Calculated properties

Formula; Symmetry; Case; Theory; Result; observed
Hf3Pt; Pm-3n; -; DFT (r2SCAN); B_0 153 GPa; -
HfPtGe; Pnma; biaxially strained by +1.5% in the (010) plane; DFT (r2SCAN); "a 6.735 Å; b lattice parameter 3.904 Å; c-axis length 7.777 Å; D_calc 14.49 g/cm³; mean nearest-neighbour (NN) spacing 2.606 Å; shortest Hf–neighbor distance in the first coordination shell 2.759 Å"; HfPtGe (Pnma): a = 6.604, b = 3.952, c = 7.63 Å (X-ray diffraction, on the paper's own axes)